Relaxed structures from a DFT study of interstitial Pt in RuSi (P213)

They can include metastable forms and reference structures, such as a clean host or a free molecule. Learned potentials proposed many of the starting structures, and made any amorphous part.

A periodic cell (PtRu36Si36, net moment 2 μB), relaxed in HSE06 with forces of up to 0.13 eV/Å left:
73
Lattice="0 -4.7051 -9.4102 -9.4102 0 4.7051 -4.7051 9.4102 0" pbc="T T T"
Ru -5.257 2.901 -7.664
Si -2.821 -2.772 -7.459
Si -5.019 -4.388 -6.736
Si -5.136 0.384 -6.673
Si -5.172 5.093 -6.705
Ru -7.568 -0.524 -6.591
Ru -2.944 -0.57 -6.454
Ru -7.573 4.121 -6.531
Ru -6.305 -3.128 -5.438
Si -9.442 -1.714 -5.375
Ru -1.79 -2.937 -5.268
Ru -11.197 1.798 -5.286
Ru -6.417 1.871 -5.32
Si -4.262 -1.992 -5.101
Si -9 2.819 -5.129
Si -4.261 2.779 -5.096
Si -11.35 4.232 -4.365
Si -11.378 -0.357 -4.263
Si -1.922 -0.42 -4.29
Si -6.604 4.28 -4.32
Ru -8.857 -4.225 -4.225
Ru -8.895 0.679 -4.163
Ru -8.776 5.205 -4.153
Pt -7.697 -1.658 -4.074
Ru -4.094 0.569 -4.118
Ru -4.143 5.268 -4.135
Si -6.362 0.05 -4.029
Ru -5.175 -1.876 -2.876
Ru -10.103 -1.816 -2.89
Ru -10.006 2.932 -2.92
Ru -5.272 2.912 -2.906
Ru -5.271 7.611 -2.936
Si -12.185 1.927 -2.764
Si -2.786 1.962 -2.794
Si -7.465 6.619 -2.775
Si -7.505 1.977 -2.706
Si -7.628 -3.033 -2.384
Si -9.791 5.122 -1.959
Si -9.825 0.379 -1.922
Si -5.076 0.365 -1.855
Si -5.108 5.105 -1.947
Ru -2.896 -0.604 -1.792
Ru -12.342 4.108 -1.781
Ru -7.612 4.13 -1.78
Ru -2.915 4.151 -1.785
Ru -7.539 -0.495 -1.679
Ru -1.876 1.735 -0.642
Ru -11.19 1.777 -0.578
Ru -6.466 6.466 -0.587
Ru -6.471 1.804 -0.542
Ru -11.161 6.424 -0.481
Si -9.035 -1.914 -0.411
Si -9 2.772 -0.427
Si -4.28 2.751 -0.432
Si -8.967 7.428 -0.441
Si -4.282 7.47 -0.444
Si -11.373 4.265 0.421
Si -6.621 4.28 0.42
Si -6.614 8.966 0.374
Si -6.628 -0.397 0.467
Ru -4.114 0.527 0.529
Ru -8.812 5.264 0.547
Ru -8.838 0.596 0.576
Ru -4.125 5.273 0.562
Ru -9.992 2.929 1.749
Ru -5.212 2.898 1.742
Ru -9.938 7.582 1.765
Si -7.419 1.944 1.915
Si -12.161 6.621 1.924
Si -7.427 6.623 1.9
Si -9.802 5.182 2.718
Si -9.798 0.382 2.771
Ru -12.31 8.787 2.846

A periodic cell (PtRu36Si36, charge +1, net moment 3 μB), relaxed in HSE06 with forces of up to 0.15 eV/Å left:
73
Lattice="0 -4.7051 -9.4102 -9.4102 0 4.7051 -4.7051 9.4102 0" pbc="T T T"
Ru -5.269 2.89 -7.649
Si -2.836 -2.809 -7.456
Si -5.042 -4.393 -6.738
Si -5.131 0.386 -6.687
Si -5.183 5.058 -6.653
Ru -7.548 -0.529 -6.576
Ru -2.931 -0.582 -6.468
Ru -7.593 4.117 -6.52
Ru -6.299 -3.091 -5.434
Si -9.533 -1.619 -5.392
Ru -11.206 1.801 -5.277
Ru -6.423 1.872 -5.301
Ru -1.802 -2.945 -5.248
Si -4.239 -2.005 -5.103
Si -9.01 2.819 -5.118
Si -4.261 2.764 -5.085
Si -1.926 -0.431 -4.285
Si -11.347 4.248 -4.348
Si -6.62 4.266 -4.299
Ru -8.877 -4.249 -4.192
Si -11.392 -0.347 -4.216
Si -6.364 -0.081 -4.234
Ru -8.906 0.672 -4.166
Pt -7.794 -1.717 -4.078
Ru -4.104 0.552 -4.134
Ru -8.794 5.206 -4.136
Ru -4.138 5.256 -4.118
Ru -10.107 -1.882 -2.866
Ru -5.238 -1.857 -2.899
Ru -10.009 2.925 -2.912
Ru -5.254 2.903 -2.897
Ru -5.269 7.606 -2.92
Si -12.192 1.926 -2.761
Si -2.782 1.941 -2.792
Si -7.464 6.601 -2.768
Si -7.468 1.944 -2.745
Si -7.653 -3.057 -2.363
Si -9.835 0.397 -1.93
Si -5.095 0.368 -1.904
Si -9.785 5.101 -1.94
Si -5.096 5.093 -1.93
Ru -2.919 -0.629 -1.81
Ru -12.346 4.09 -1.766
Ru -7.606 4.108 -1.779
Ru -2.893 4.133 -1.766
Ru -7.596 -0.56 -1.693
Ru -1.869 1.7 -0.641
Ru -11.195 1.761 -0.57
Ru -6.482 1.763 -0.565
Ru -6.471 6.457 -0.583
Ru -11.154 6.414 -0.486
Si -9.042 -1.936 -0.382
Si -8.996 2.75 -0.439
Si -4.284 2.724 -0.445
Si -8.973 7.424 -0.435
Si -4.289 7.473 -0.434
Si -11.367 4.253 0.43
Si -6.618 4.267 0.411
Si -6.628 8.935 0.365
Si -6.635 -0.424 0.454
Ru -4.125 0.506 0.52
Ru -8.838 0.58 0.575
Ru -8.807 5.257 0.552
Ru -4.134 5.269 0.56
Ru -9.978 2.916 1.743
Ru -5.214 2.883 1.726
Ru -9.948 7.572 1.77
Si -7.421 1.937 1.906
Si -12.169 6.622 1.938
Si -7.433 6.62 1.91
Si -9.8 5.206 2.707
Si -9.793 0.375 2.775
Ru -12.309 8.798 2.863

A periodic cell (PtRu36Si36, charge +3, net moment 1 μB), relaxed in DD-RSH-CAM:
73
Lattice="0 -4.7051 -9.4102 -9.4102 0 4.7051 -4.7051 9.4102 0" pbc="T T T"
Ru -5.282 2.96 -7.622
Si -2.742 -2.787 -7.474
Si -5.534 0.705 -7.232
Si -5.151 -4.311 -6.677
Ru -7.736 -0.515 -6.556
Si -5.092 5.121 -6.629
Ru -2.831 -0.565 -6.471
Ru -7.656 4.178 -6.513
Pt -5.385 -0.515 -5.433
Ru -6.52 -2.993 -5.257
Ru -11.168 1.811 -5.27
Ru -1.743 -2.967 -5.242
Ru -6.614 1.906 -5.237
Si -4.015 -2.232 -5.113
Si -9.037 -1.977 -5.142
Si -4.303 2.707 -5.076
Si -8.983 2.791 -5.077
Si -11.297 -0.411 -4.265
Si -1.84 -0.433 -4.252
Si -11.359 4.237 -4.282
Si -6.616 4.23 -4.293
Ru -8.831 -4.157 -4.136
Ru -8.928 0.576 -4.087
Ru -8.811 5.18 -4.097
Ru -4.121 5.237 -4.114
Si -7.063 -0.667 -4.013
Ru -3.887 0.62 -3.917
Ru -9.962 -1.83 -2.889
Ru -5.205 -1.84 -2.856
Ru -9.993 2.905 -2.881
Ru -5.256 2.917 -2.871
Ru -5.264 7.56 -2.879
Si -7.461 1.934 -2.781
Si -7.466 -2.852 -2.716
Si -12.161 1.905 -2.727
Si -2.684 2.01 -2.667
Si -7.458 6.593 -2.684
Si -9.854 0.387 -1.897
Si -5.064 0.379 -1.883
Si -9.832 5.092 -1.91
Si -5.096 5.106 -1.921
Ru -12.35 4.096 -1.759
Ru -7.621 4.104 -1.782
Ru -2.866 4.165 -1.761
Ru -7.632 -0.599 -1.735
Ru -2.849 -0.608 -1.69
Ru -6.505 1.739 -0.575
Ru -11.222 6.455 -0.557
Ru -11.159 1.788 -0.536
Ru -1.776 1.777 -0.522
Si -4.288 2.757 -0.453
Ru -6.481 6.42 -0.507
Si -8.981 -1.98 -0.37
Si -8.992 2.733 -0.413
Si -9.013 7.452 -0.431
Si -4.293 7.481 -0.42
Si -6.659 -0.435 0.438
Si -6.753 4.165 0.371
Si -11.355 4.258 0.425
Ru -8.89 5.261 0.542
Ru -4.046 5.297 0.509
Si -6.645 9.015 0.457
Ru -8.854 0.529 0.591
Ru -4.154 0.567 0.555
Ru -5.256 2.863 1.71
Ru -9.953 2.898 1.792
Ru -9.995 7.616 1.774
Si -7.61 6.737 1.913
Si -7.494 1.906 1.951
Si -12.18 6.627 1.952
Si -9.891 5.131 2.732
Si -9.835 0.374 2.788
Ru -12.334 8.825 2.931

A periodic cell (PtRu36Si36, charge +2), relaxed in DD-RSH-CAM with forces of up to 0.30 eV/Å left:
73
Lattice="0 -4.7051 -9.4102 -9.4102 0 4.7051 -4.7051 9.4102 0" pbc="T T T"
Ru -5.268 2.937 -7.641
Si -2.794 -2.729 -7.471
Si -4.986 0.655 -6.82
Si -5.078 -4.315 -6.673
Si -5.147 5.133 -6.674
Ru -7.684 -0.512 -6.565
Ru -2.892 -0.525 -6.485
Ru -7.6 4.144 -6.505
Ru -6.415 -3.039 -5.355
Ru -1.784 -2.922 -5.255
Si -9.184 -1.978 -5.286
Ru -6.439 1.774 -5.296
Ru -11.282 1.861 -5.281
Si -4.077 -2.097 -5.085
Si -5.841 -0.585 -5.076
Si -4.28 2.778 -5.078
Si -9.062 2.888 -5.133
Si -11.331 -0.376 -4.299
Si -1.892 -0.375 -4.286
Si -11.39 4.265 -4.32
Si -6.62 4.258 -4.3
Ru -8.851 -4.143 -4.192
Ru -9.053 0.792 -4.225
Ru -4.058 0.569 -4.116
Ru -8.796 5.221 -4.125
Ru -4.168 5.263 -4.116
Pt -7.572 -1.156 -3.922
Ru -10.031 -1.827 -2.861
Ru -5.277 2.89 -2.895
Ru -10.031 2.995 -2.906
Ru -5.3 7.608 -2.911
Ru -5.169 -1.863 -2.844
Si -7.478 1.895 -2.775
Si -12.17 1.981 -2.783
Si -2.794 1.979 -2.732
Si -7.486 6.635 -2.718
Si -7.511 -2.942 -2.544
Si -9.849 0.438 -1.952
Si -5.159 0.411 -1.953
Si -9.795 5.138 -1.903
Si -5.15 5.108 -1.938
Ru -2.924 -0.559 -1.753
Ru -7.617 4.118 -1.772
Ru -12.373 4.155 -1.776
Ru -2.944 4.16 -1.774
Ru -7.609 -0.496 -1.535
Ru -11.207 1.818 -0.575
Ru -1.856 1.786 -0.563
Ru -6.511 1.822 -0.518
Ru -11.203 6.455 -0.497
Ru -6.504 6.487 -0.549
Si -9.023 -1.939 -0.375
Si -9.029 2.792 -0.414
Si -4.32 2.799 -0.391
Si -9.008 7.474 -0.402
Si -4.33 7.511 -0.449
Si -11.396 4.274 0.421
Si -6.664 4.298 0.427
Si -6.679 9.002 0.42
Ru -4.122 5.308 0.507
Si -6.645 -0.343 0.561
Ru -8.888 0.621 0.603
Ru -4.159 0.605 0.584
Ru -8.866 5.276 0.563
Ru -10.023 2.936 1.785
Ru -5.255 3.013 1.833
Ru -9.974 7.625 1.8
Si -7.472 1.971 1.914
Si -12.208 6.673 1.927
Si -7.484 6.652 1.94
Si -9.923 5.166 2.745
Si -9.874 0.401 2.765
Ru -12.361 8.86 2.883

A periodic cell (PtRu36Si36, charge +1, net moment 1 μB), relaxed in DD-RSH-CAM with forces of up to 0.14 eV/Å left:
73
Lattice="0 -4.7051 -9.4102 -9.4102 0 4.7051 -4.7051 9.4102 0" pbc="T T T"
Ru -5.259 2.892 -7.65
Si -2.836 -2.811 -7.446
Si -5.04 -4.391 -6.743
Si -5.137 0.39 -6.686
Si -5.158 5.075 -6.657
Ru -7.542 -0.516 -6.616
Ru -2.933 -0.586 -6.463
Ru -7.583 4.123 -6.526
Ru -6.283 -3.108 -5.415
Ru -11.208 1.809 -5.27
Ru -6.42 1.889 -5.295
Ru -1.802 -2.949 -5.238
Si -4.232 -2.014 -5.097
Si -9.003 2.824 -5.107
Si -4.254 2.764 -5.078
Si -1.924 -0.442 -4.277
Si -6.352 -0.096 -4.273
Si -11.334 4.241 -4.342
Si -6.611 4.258 -4.29
Ru -8.86 -4.245 -4.214
Si -11.395 -0.338 -4.185
Pt -7.834 -1.688 -4.145
Ru -4.105 0.543 -4.133
Ru -8.942 0.681 -4.148
Ru -8.786 5.187 -4.136
Ru -4.145 5.248 -4.106
Ru -5.233 -1.893 -2.905
Ru -10.012 2.922 -2.894
Ru -5.249 2.89 -2.882
Ru -5.269 7.593 -2.917
Ru -10.102 -1.901 -2.847
Si -2.789 1.939 -2.787
Si -7.47 6.596 -2.763
Si -12.19 1.925 -2.748
Si -7.472 1.932 -2.737
Si -7.559 -3.034 -2.431
Si -5.124 0.331 -1.908
Si -9.827 0.37 -1.909
Si -9.788 5.102 -1.934
Si -5.095 5.088 -1.92
Ru -2.913 -0.622 -1.809
Ru -12.343 4.107 -1.764
Ru -7.596 4.107 -1.778
Ru -2.879 4.144 -1.761
Ru -7.614 -0.561 -1.687
Ru -1.866 1.698 -0.631
Ru -11.205 1.752 -0.567
Ru -6.489 1.762 -0.553
Ru -6.475 6.46 -0.577
Si -4.283 2.725 -0.453
Ru -11.172 6.429 -0.472
Si -9.032 -1.956 -0.395
Si -8.998 2.748 -0.443
Si -8.98 7.431 -0.44
Si -4.294 7.479 -0.444
Si -11.374 4.257 0.428
Si -6.624 4.263 0.414
Si -6.624 8.939 0.375
Si -6.646 -0.421 0.452
Ru -4.123 0.508 0.512
Ru -8.816 5.257 0.535
Ru -8.84 0.582 0.586
Ru -4.134 5.273 0.56
Ru -9.99 2.917 1.733
Ru -5.206 2.883 1.725
Ru -9.941 7.576 1.773
Si -7.429 1.939 1.923
Si -12.164 6.617 1.936
Si -7.43 6.622 1.904
Si -9.803 5.226 2.687
Si -9.802 0.374 2.769
Ru -12.314 8.793 2.865
Si -9.589 3.16 3.995

A periodic cell (PtRu36Si36), relaxed in DD-RSH-CAM with forces of up to 0.13 eV/Å left:
73
Lattice="0 -4.7051 -9.4102 -9.4102 0 4.7051 -4.7051 9.4102 0" pbc="T T T"
Ru -5.258 2.884 -7.653
Si -2.813 -2.758 -7.467
Si -5.008 -4.399 -6.745
Si -5.16 0.379 -6.67
Si -5.168 5.09 -6.709
Ru -7.539 -0.527 -6.648
Ru -2.944 -0.555 -6.451
Ru -7.566 4.131 -6.538
Ru -6.296 -3.135 -5.453
Si -9.448 -1.699 -5.394
Ru -1.78 -2.927 -5.283
Ru -11.173 1.793 -5.282
Ru -6.447 1.901 -5.299
Si -4.257 -1.989 -5.112
Si -8.982 2.81 -5.099
Si -4.274 2.785 -5.095
Si -11.358 4.235 -4.355
Si -11.384 -0.353 -4.259
Si -1.925 -0.418 -4.283
Si -6.595 4.287 -4.318
Ru -8.88 -4.226 -4.229
Ru -8.769 5.209 -4.156
Pt -7.684 -1.674 -4.125
Ru -4.104 0.57 -4.12
Ru -8.909 0.664 -4.067
Ru -4.148 5.263 -4.131
Si -6.373 0.052 -4.047
Ru -5.181 -1.879 -2.883
Ru -10.081 -1.766 -2.899
Ru -5.271 2.903 -2.889
Ru -10.014 2.951 -2.904
Ru -5.271 7.606 -2.929
Si -12.191 1.932 -2.757
Si -2.792 1.965 -2.788
Si -7.462 6.615 -2.774
Si -7.506 1.987 -2.711
Si -7.589 -3.034 -2.415
Si -9.786 5.133 -1.952
Si -5.083 0.349 -1.859
Si -9.847 0.411 -1.893
Si -5.101 5.098 -1.938
Ru -2.893 -0.601 -1.799
Ru -12.345 4.122 -1.782
Ru -7.599 4.129 -1.779
Ru -2.899 4.158 -1.781
Ru -7.62 -0.537 -1.692
Ru -1.878 1.734 -0.626
Ru -11.21 1.789 -0.562
Ru -6.469 6.466 -0.585
Ru -6.48 1.774 -0.548
Si -4.286 2.749 -0.451
Ru -11.169 6.443 -0.478
Si -9.023 -1.933 -0.382
Si -9.006 2.78 -0.43
Si -8.968 7.431 -0.446
Si -4.289 7.475 -0.438
Si -11.376 4.273 0.424
Si -6.617 4.276 0.421
Si -6.608 8.962 0.38
Si -6.644 -0.417 0.457
Ru -4.111 0.516 0.517
Ru -8.824 5.261 0.527
Ru -8.848 0.597 0.577
Ru -4.123 5.274 0.559
Ru -9.996 2.928 1.748
Ru -5.184 2.876 1.728
Ru -9.927 7.574 1.767
Si -7.413 1.939 1.898
Si -12.149 6.606 1.933
Si -7.435 6.613 1.903
Si -9.756 5.184 2.729
Si -9.796 0.384 2.773
Ru -12.299 8.778 2.847

A periodic cell (PtRu36Si36, charge -1, net moment 1 μB), relaxed in DD-RSH-CAM with forces of up to 0.11 eV/Å left:
73
Lattice="0 -4.7051 -9.4102 -9.4102 0 4.7051 -4.7051 9.4102 0" pbc="T T T"
Ru -5.26 2.888 -7.662
Si -2.82 -2.77 -7.464
Si -5.014 -4.398 -6.742
Si -5.15 0.379 -6.664
Si -5.176 5.093 -6.713
Ru -7.538 -0.528 -6.634
Ru -7.569 4.126 -6.541
Ru -2.94 -0.561 -6.45
Ru -6.296 -3.13 -5.453
Si -9.458 -1.708 -5.381
Ru -1.795 -2.934 -5.267
Ru -11.194 1.807 -5.283
Ru -6.427 1.9 -5.304
Si -4.263 -1.991 -5.108
Si -8.993 2.815 -5.11
Si -4.267 2.784 -5.089
Si -11.357 4.24 -4.361
Si -1.925 -0.416 -4.285
Si -11.373 -0.349 -4.254
Si -6.599 4.277 -4.32
Ru -8.872 -4.24 -4.239
Ru -8.772 5.201 -4.155
Pt -7.701 -1.678 -4.097
Ru -4.106 0.568 -4.12
Ru -8.917 0.678 -4.112
Ru -4.154 5.269 -4.139
Si -6.386 0.053 -4.042
Ru -5.177 -1.893 -2.882
Ru -10.103 -1.813 -2.879
Ru -10.017 2.949 -2.91
Ru -5.271 2.902 -2.887
Ru -5.269 7.609 -2.936
Si -12.191 1.934 -2.759
Si -2.794 1.968 -2.796
Si -7.463 6.615 -2.777
Si -7.502 1.974 -2.7
Si -7.635 -3.031 -2.385
Si -9.792 5.129 -1.958
Si -9.819 0.389 -1.915
Si -5.088 0.353 -1.858
Si -5.102 5.102 -1.944
Ru -2.896 -0.608 -1.797
Ru -12.346 4.117 -1.774
Ru -7.604 4.131 -1.785
Ru -2.896 4.169 -1.784
Ru -7.532 -0.492 -1.684
Ru -1.893 1.733 -0.644
Ru -11.199 1.779 -0.573
Ru -6.465 6.465 -0.589
Ru -6.47 1.809 -0.532
Ru -11.167 6.431 -0.474
Si -9.034 -1.914 -0.412
Si -9.002 2.779 -0.428
Si -4.274 2.752 -0.443
Si -8.969 7.426 -0.445
Si -4.281 7.473 -0.443
Si -11.376 4.27 0.427
Si -6.614 4.273 0.418
Si -6.614 8.961 0.374
Si -6.627 -0.399 0.467
Ru -4.118 0.514 0.519
Ru -8.816 5.261 0.531
Ru -8.841 0.599 0.572
Ru -4.122 5.272 0.56
Ru -9.996 2.929 1.748
Ru -5.181 2.885 1.738
Ru -9.929 7.571 1.771
Si -7.411 1.946 1.905
Si -12.156 6.613 1.926
Si -7.427 6.61 1.905
Si -9.758 5.183 2.738
Si -9.793 0.386 2.773
Ru -12.305 8.785 2.834

A periodic cell (PtRu36Si36, charge -2), relaxed in DD-RSH-CAM with forces of up to 0.12 eV/Å left:
73
Lattice="0 -4.7051 -9.4102 -9.4102 0 4.7051 -4.7051 9.4102 0" pbc="T T T"
Ru -5.253 2.905 -7.677
Si -2.826 -2.772 -7.474
Si -5.021 -4.401 -6.744
Si -5.155 0.386 -6.671
Si -5.169 5.123 -6.729
Ru -7.494 -0.547 -6.618
Ru -7.572 4.141 -6.551
Ru -2.944 -0.554 -6.448
Ru -6.29 -3.13 -5.461
Si -9.449 -1.8 -5.381
Ru -1.806 -2.925 -5.259
Ru -11.195 1.813 -5.27
Ru -6.414 1.939 -5.304
Si -4.255 -1.998 -5.114
Si -8.987 2.824 -5.109
Si -4.258 2.799 -5.079
Si -11.349 4.241 -4.358
Ru -8.852 -4.243 -4.27
Si -11.361 -0.358 -4.254
Si -1.926 -0.412 -4.285
Si -6.594 4.278 -4.325
Ru -8.774 5.192 -4.153
Pt -7.721 -1.681 -4.073
Si -6.383 0.027 -4.149
Ru -4.111 0.575 -4.123
Ru -8.92 0.691 -4.12
Ru -4.166 5.279 -4.144
Ru -5.176 -1.896 -2.899
Ru -10.109 -1.827 -2.858
Ru -5.262 2.902 -2.874
Ru -10.012 2.951 -2.901
Ru -5.274 7.612 -2.933
Si -12.192 1.944 -2.759
Si -2.804 1.98 -2.798
Si -7.469 6.612 -2.775
Si -7.486 1.966 -2.717
Si -7.606 -3.028 -2.369
Si -5.119 0.343 -1.883
Si -9.83 0.396 -1.922
Si -9.787 5.138 -1.948
Si -5.104 5.107 -1.945
Ru -2.914 -0.619 -1.8
Ru -12.348 4.13 -1.761
Ru -7.606 4.129 -1.778
Ru -2.896 4.192 -1.782
Ru -7.551 -0.466 -1.691
Ru -1.937 1.73 -0.644
Ru -11.203 1.783 -0.573
Ru -6.466 6.468 -0.585
Ru -6.477 1.808 -0.53
Si -4.27 2.741 -0.455
Si -9.035 -1.903 -0.417
Si -9.004 2.778 -0.421
Ru -11.163 6.43 -0.447
Si -8.968 7.419 -0.433
Si -4.277 7.474 -0.45
Si -11.383 4.274 0.444
Si -6.601 4.271 0.416
Si -6.63 8.959 0.369
Si -6.634 -0.41 0.462
Ru -4.141 0.499 0.516
Ru -8.85 0.596 0.579
Ru -8.796 5.254 0.551
Ru -4.12 5.277 0.563
Ru -5.171 2.878 1.728
Ru -10.004 2.932 1.761
Ru -9.927 7.566 1.787
Si -7.406 1.938 1.898
Si -12.148 6.603 1.932
Si -7.418 6.619 1.91
Si -9.797 0.384 2.79
Si -9.734 5.164 2.78
Ru -12.304 8.781 2.829

A periodic cell (PtRu36Si36, charge +4), relaxed in DD-RSH-CAM with forces of up to 0.18 eV/Å left:
73
Lattice="0 -4.7051 -9.4102 -9.4102 0 4.7051 -4.7051 9.4102 0" pbc="T T T"
Ru -5.278 2.961 -7.615
Si -2.741 -2.788 -7.474
Si -5.539 0.702 -7.229
Si -5.154 -4.31 -6.676
Ru -7.736 -0.483 -6.56
Si -5.086 5.125 -6.631
Ru -2.841 -0.561 -6.465
Ru -7.648 4.174 -6.507
Pt -5.4 -0.535 -5.432
Ru -11.169 1.812 -5.266
Ru -6.529 -2.99 -5.24
Ru -1.737 -2.964 -5.248
Si -9.037 -1.973 -5.152
Ru -6.604 1.89 -5.246
Si -4.007 -2.231 -5.104
Si -4.294 2.709 -5.083
Si -8.982 2.793 -5.081
Si -11.293 -0.412 -4.266
Si -11.356 4.235 -4.278
Si -6.612 4.233 -4.292
Si -1.832 -0.434 -4.248
Ru -8.832 -4.154 -4.142
Ru -8.921 0.575 -4.092
Ru -8.808 5.181 -4.103
Ru -4.119 5.234 -4.117
Si -7.077 -0.691 -4.005
Ru -3.89 0.614 -3.926
Ru -9.959 -1.825 -2.884
Ru -5.206 -1.842 -2.859
Ru -9.98 2.9 -2.882
Ru -5.255 2.912 -2.884
Ru -5.26 7.559 -2.872
Si -7.469 1.938 -2.774
Si -7.479 -2.853 -2.707
Si -12.153 1.91 -2.733
Si -2.689 2.003 -2.67
Si -7.455 6.59 -2.68
Si -9.853 0.392 -1.898
Si -5.075 0.378 -1.886
Si -9.831 5.09 -1.91
Si -5.103 5.104 -1.922
Ru -12.344 4.099 -1.762
Ru -7.616 4.114 -1.785
Ru -2.873 4.161 -1.759
Ru -7.639 -0.598 -1.73
Ru -2.857 -0.609 -1.695
Ru -6.507 1.745 -0.574
Ru -11.22 6.462 -0.558
Ru -11.16 1.788 -0.54
Ru -1.779 1.778 -0.521
Si -4.29 2.751 -0.458
Ru -6.479 6.425 -0.498
Si -8.976 -1.976 -0.359
Si -8.99 2.737 -0.414
Si -9.011 7.452 -0.43
Si -4.29 7.483 -0.415
Si -6.66 -0.43 0.443
Si -6.757 4.165 0.375
Si -11.351 4.258 0.426
Ru -8.898 5.258 0.534
Ru -4.045 5.292 0.515
Si -6.641 9.014 0.454
Ru -8.858 0.529 0.591
Ru -4.158 0.564 0.552
Ru -5.248 2.857 1.714
Ru -9.949 2.898 1.795
Ru -9.993 7.613 1.775
Si -7.498 1.909 1.947
Si -7.608 6.741 1.898
Si -12.179 6.625 1.951
Si -9.901 5.136 2.724
Si -9.835 0.378 2.789
Ru -12.333 8.828 2.932

A periodic cell (PtRu36Si36, charge +2, net moment 2 μB), relaxed in DD-RSH-CAM:
73
Lattice="0 -4.7051 -9.4102 -9.4102 0 4.7051 -4.7051 9.4102 0" pbc="T T T"
Ru -5.261 2.894 -7.651
Si -2.839 -2.816 -7.444
Si -5.046 -4.391 -6.741
Si -5.131 0.394 -6.686
Ru -7.546 -0.532 -6.591
Si -5.176 5.059 -6.64
Ru -2.924 -0.583 -6.472
Ru -7.588 4.124 -6.524
Ru -6.296 -3.09 -5.427
Si -9.551 -1.581 -5.407
Ru -11.212 1.805 -5.267
Ru -6.423 1.88 -5.305
Ru -1.808 -2.944 -5.235
Si -4.234 -2.001 -5.1
Si -9.01 2.828 -5.12
Si -4.256 2.764 -5.082
Si -1.922 -0.442 -4.28
Si -11.34 4.246 -4.341
Si -6.62 4.261 -4.287
Ru -8.872 -4.242 -4.204
Si -11.392 -0.349 -4.198
Si -6.36 -0.077 -4.239
Ru -8.92 0.683 -4.171
Pt -7.81 -1.704 -4.096
Ru -4.103 0.549 -4.142
Ru -8.799 5.198 -4.135
Ru -4.142 5.252 -4.113
Ru -10.102 -1.912 -2.851
Ru -5.239 -1.866 -2.902
Ru -10.008 2.921 -2.901
Ru -5.251 2.897 -2.89
Ru -5.266 7.592 -2.912
Si -12.186 1.917 -2.756
Si -2.782 1.935 -2.792
Si -7.474 6.595 -2.761
Si -7.473 1.938 -2.739
Si -7.639 -3.051 -2.377
Si -9.828 0.387 -1.929
Si -5.102 0.366 -1.908
Si -9.789 5.099 -1.934
Si -5.097 5.093 -1.926
Ru -2.912 -0.622 -1.817
Ru -12.344 4.093 -1.766
Ru -7.6 4.111 -1.779
Ru -2.883 4.137 -1.767
Ru -7.588 -0.558 -1.695
Ru -1.863 1.701 -0.634
Ru -11.198 1.753 -0.57
Ru -6.489 1.768 -0.554
Ru -6.478 6.461 -0.574
Ru -11.16 6.422 -0.482
Si -9.038 -1.937 -0.386
Si -8.996 2.748 -0.446
Si -4.282 2.731 -0.45
Si -8.973 7.427 -0.439
Si -4.292 7.477 -0.448
Si -11.366 4.253 0.428
Si -6.62 4.266 0.417
Si -6.625 8.932 0.367
Si -6.633 -0.427 0.453
Ru -4.124 0.508 0.513
Ru -8.815 5.252 0.546
Ru -8.837 0.573 0.572
Ru -4.137 5.272 0.556
Ru -9.981 2.909 1.734
Ru -5.206 2.885 1.728
Ru -9.942 7.57 1.773
Si -7.425 1.937 1.906
Si -12.167 6.617 1.938
Si -7.434 6.62 1.906
Si -9.816 5.213 2.692
Si -9.803 0.373 2.762
Ru -12.311 8.799 2.865

A periodic cell (PtRu36Si36, net moment 2 μB), relaxed in DD-RSH-CAM:
73
Lattice="0 -4.7051 -9.4102 -9.4102 0 4.7051 -4.7051 9.4102 0" pbc="T T T"
Ru -5.253 2.897 -7.661
Si -2.821 -2.773 -7.46
Si -5.016 -4.391 -6.74
Si -5.137 0.387 -6.672
Si -5.173 5.095 -6.705
Ru -7.558 -0.527 -6.601
Ru -2.938 -0.564 -6.456
Ru -7.566 4.126 -6.538
Ru -6.3 -3.13 -5.44
Si -9.45 -1.704 -5.377
Ru -1.798 -2.933 -5.262
Ru -11.204 1.805 -5.283
Ru -6.422 1.877 -5.32
Si -4.259 -1.988 -5.102
Si -9.001 2.822 -5.129
Si -4.261 2.781 -5.094
Si -11.351 4.23 -4.363
Si -11.374 -0.355 -4.257
Si -1.919 -0.42 -4.287
Si -6.6 4.275 -4.319
Ru -8.857 -4.231 -4.237
Ru -8.904 0.683 -4.166
Ru -8.776 5.198 -4.156
Pt -7.698 -1.664 -4.077
Ru -4.095 0.568 -4.123
Ru -4.151 5.267 -4.139
Si -6.366 0.055 -4.026
Ru -5.172 -1.886 -2.879
Ru -10.095 -1.824 -2.877
Ru -10.008 2.933 -2.912
Ru -5.271 2.904 -2.897
Ru -5.269 7.604 -2.931
Si -12.187 1.927 -2.763
Si -2.789 1.962 -2.793
Si -7.468 6.615 -2.774
Si -7.508 1.973 -2.704
Si -7.636 -3.033 -2.376
Si -9.793 5.123 -1.956
Si -9.823 0.385 -1.925
Si -5.079 0.366 -1.855
Si -5.108 5.104 -1.947
Ru -2.893 -0.602 -1.798
Ru -12.341 4.112 -1.781
Ru -7.605 4.132 -1.783
Ru -2.907 4.16 -1.786
Ru -7.535 -0.486 -1.684
Ru -1.885 1.736 -0.636
Ru -11.194 1.778 -0.575
Ru -6.469 6.468 -0.582
Ru -6.476 1.809 -0.533
Ru -11.165 6.427 -0.472
Si -9.035 -1.91 -0.409
Si -9.001 2.774 -0.43
Si -4.277 2.754 -0.437
Si -8.966 7.426 -0.443
Si -4.282 7.473 -0.449
Si -11.375 4.264 0.423
Si -6.618 4.278 0.423
Si -6.612 8.962 0.374
Si -6.63 -0.401 0.468
Ru -4.117 0.52 0.522
Ru -8.815 5.259 0.541
Ru -8.843 0.595 0.572
Ru -4.126 5.271 0.557
Ru -9.992 2.925 1.748
Ru -5.2 2.895 1.743
Ru -9.931 7.576 1.77
Si -7.417 1.943 1.913
Si -12.161 6.618 1.923
Si -7.428 6.619 1.899
Si -9.798 5.183 2.721
Si -9.799 0.384 2.771
Ru -12.307 8.789 2.839
